First-principles data

[r2SCAN+rVV10] C10H12Cl2N4O2Zn [No. 2]: electron effective mass at 9° from the b axis = 35 m_e
[r²SCAN] Hf3Mn2Ni [P4/mmm]: Hf 5d orbital occupancy per atom = 3.2, occupied Hf 5d band center relative to the Fermi level = -2.16 eV, Mn 3d orbital occupancy per atom = 6.0, occupied Mn 3d band center relative to the Fermi level = -1.10 eV, Ni 3d orbital occupancy per atom = 8.8, occupied Ni 3d band center relative to the Fermi level = -2.37 eV
[r²SCAN] NiPdP (nickel palladium phosphide) [No. 189] (remark: metallic, and in good metals electrons carry most of the heat): carrier thermal conductivity at 300 K according to the Wiedemann–Franz law = 18 W m-1 K-1, B/G = 6.81, v_l = 5.08 km s⁻¹, transverse sound velocity = 1.78 km s⁻¹, mean sound velocity v_m = 2.02 km s⁻¹, Debye temperature = 260 K, theoretical minimum κ_L = 0.89 W m-1 K-1
[r²SCAN] Rb3TaBr2F6 [C2/m]: ΔE(VB1–VB2) = 0.16 eV
[r2SCAN shifted to the HSE06 gap] Sr2GdTaO6 [P21/c]: long-wavelength refractive index = 1.97, high-frequency dielectric constant ε_∞ = 3.87, real part of the complex refractive index at 589 nm = 2.00, Δn (long-wavelength limit) = 0.010, Δn at 589 nm = 0.011, Abbe number V_d = 39
[r²SCAN] Ta-Rh-Cu compound Ta2RhCu [No. 99]: imaginary part of the interband dielectric function at 0.5 eV = 58, imaginary part of the interband dielectric function at 0.75 eV = 53, imaginary part of the interband dielectric function at 1 eV = 34, imaginary part of the interband dielectric function at 1.25 eV = 28, imaginary part of the interband dielectric function at 1.5 eV = 25, imaginary part of the interband dielectric function at 2 eV = 18
[r²SCAN] V-Mo-Pt compound V4MoPt5 [No. 123]: formation energy per atom = -0.6 eV atom⁻¹
[r²SCAN] NaSi17 type-II silicon clathrate: absorption cross section per unit volume of a small sphere in water from 400 to 700 nm = 2.6 μm²/μm³, absorption cross section per unit volume of a small sphere in water from 700 to 1350 nm = 3.1 μm²/μm³
[r²SCAN] Zr-Zn-Ga compound Zr3Zn3Ga2 [No. 63]: ρλ along the worst axis = 22.6 ×10⁻¹⁶ Ω m², degree of transport spin polarisation = 16 %
[r2SCAN+U] Ra2GdNpO6 (radium gadolinium neptunium oxide) [No. 225]: average Bader charge of Ra = 1.62 e, average Bader charge of Gd = 2.12 e, average Bader charge of Np = 2.64 e, average Bader charge of O = -1.33 e
[r2SCAN+rVV10] K2SeBr6 [No. 225]: calculated electronic band gap = 1.8 eV
[r2SCAN+rVV10] B1 TbSb: C11 = 167 GPa, C12 = 17.0 GPa, C44 = 27.9 GPa
[r2SCAN+U] MgMnV2O6 [C2/c]: formation energy per atom = -2.5 eV atom⁻¹
[r²SCAN] O3-NaRhO2: non-SOC r2SCAN band gap = 1.72 eV [experiment: band gap 1.8 eV (298 K, UV-vis diffuse reflectance)]
[r2SCAN+U+rVV10] CrI3 [C2/m]: average spin moment per Cr atom including induced moments = 3 Bohr magnetons
[r²SCAN] CuAmOS [No. 129]: absorption cross section per unit volume of a small sphere in water from 400 to 700 nm = 3.3 μm²/μm³, absorption cross section per unit volume of a small sphere in water from 700 to 1350 nm = 4.2 μm²/μm³
[r2SCAN+U] NiHfTeO6 [P-31c]: linear pressure coefficient of E_g = 26.5 meV/GPa, calculated band-gap deformation potential dE_g/d ln V = -3.52 eV, calculated volume deformation potential of the minimum direct band gap = -3.71 eV, relative change in magnetic moment per unit volumetric strain, (dM/M)/(dV/V) = 0.00, bulk modulus under hydrostatic loading = 133 GPa
[GW (G₀W₀@r2SCAN)] BaBr2·2H2O [No. 15]: calculated electronic band gap = 7.2 eV
[HSE] Sr6Sb2PS [P21/c]: calculated electronic band gap = 0.0 eV
[r2SCAN+rVV10] Ba-Sn-Bi compound Ba2SnBi2 [No. 71]: C44 = 12.8 GPa, C55 = 23.5 GPa, C66 = 29.1 GPa
[r²SCAN] HfRuPtGa [I-4m2]: absolute value of the nuclear quadrupole coupling constant of ruthenium = 45.1 MHz, maximum ruthenium nuclear quadrupole resonance (NQR) frequency = 13.5 MHz, EFG V_zz (Ga) = 1.01 ×10²¹ V/m², quadrupole asymmetry parameter for gallium = 0.00, absolute value of the nuclear quadrupole coupling constant of gallium = 4.16 MHz, maximum gallium nuclear quadrupole resonance (NQR) frequency = 2.08 MHz
[r²SCAN] Mg4RhBi [C2/c]: real part of the dielectric constant at a wavelength of 633 nm = 2.4, imaginary part of the dielectric function at 633 nm = 20
[r²SCAN] Ta-W compound Ta3W [No. 65]: shear modulus = 66.0 GPa, Young's modulus of elasticity = 180 GPa, ν = 0.37, mass per unit volume = 17.3 g/cm^3, bulk modulus under hydrostatic loading = 224 GPa, Ranganathan–Ostoja-Starzewski anisotropy index = 0.03
[r²SCAN] W6Mo2Cr [Fmmm]: absorption cross section per unit volume of a small sphere in water from 400 to 700 nm = 9.9 μm²/μm³, absorption cross section per unit volume of a small sphere in water from 700 to 1350 nm = 4.8 μm²/μm³
[HSE] YBiFe6(BO3)8 [No. 3]: magnitude of the largest Fe magnetic moment within atomic spheres = 4.08 Bohr magnetons
[r2SCAN+rVV10] C26H30I6N4S2 [No. 2]: average Bader volume of C = 9.4 Å³, average Bader volume of H = 6.5 Å³, average Bader volume of N = 12.4 Å³, average Bader volume of S = 22.7 Å³, average Bader volume of I = 47.9 Å³
[r2SCAN+U+rVV10] LiTlFe2Cl8 (lithium thallium iron chloride) [No. 12]: density of states effective mass for electrons = 17 m_e, N_C (300 K) = 1.8e+21 cm^-3, splitting between the lowest CB and the next like-spin CB = 0.00 eV, hole mass = 4.3 m_e, valence-band density-of-states effective mass = 5.3 m_e, N_V (300 K) = 3e+20 cm^-3
[r²SCAN] Zr-Rh-Ir compound Zr2Rh3Ir3 [No. 47]: average Bader charge of Zr = 1.81 e, average Bader charge of Rh = -0.45 e, average Bader charge of Ir = -0.76 e
[r²SCAN] CsRbPb2F6 (cesium rubidium lead fluoride) [No. 38]: Cs 5p orbital occupancy per atom = 5.9, occupied Cs 5p band centre relative to the VBM = -7.03 eV, Rb 4p orbital occupancy per atom = 6.0, occupied Rb 4p band centre relative to the VBM = -9.51 eV, Pb 6s orbital occupancy per atom = 1.8, occupied Pb 6s band centre relative to the VBM = -5.18 eV
[r2SCAN+rVV10] Ba-Zn-Bi compound Ba2ZnBi3 [No. 25]: imaginary part of the interband dielectric function at 3 eV = 12, imaginary part of the interband dielectric function at 5 eV = 6.8
[r2SCAN+U] Mg30MnSnO32 [P4/mmm]: E_hull = 69 meV/atom, mass per unit volume = 3.80 g/cm^3, E_form (SOC) = -2.896 eV atom⁻¹
[r²SCAN] Zr-Cd-Pb compound Zr5CdPb3 [No. 193]: imaginary part of the interband dielectric function at 3 eV = 14, imaginary part of the interband dielectric function at 5 eV = 12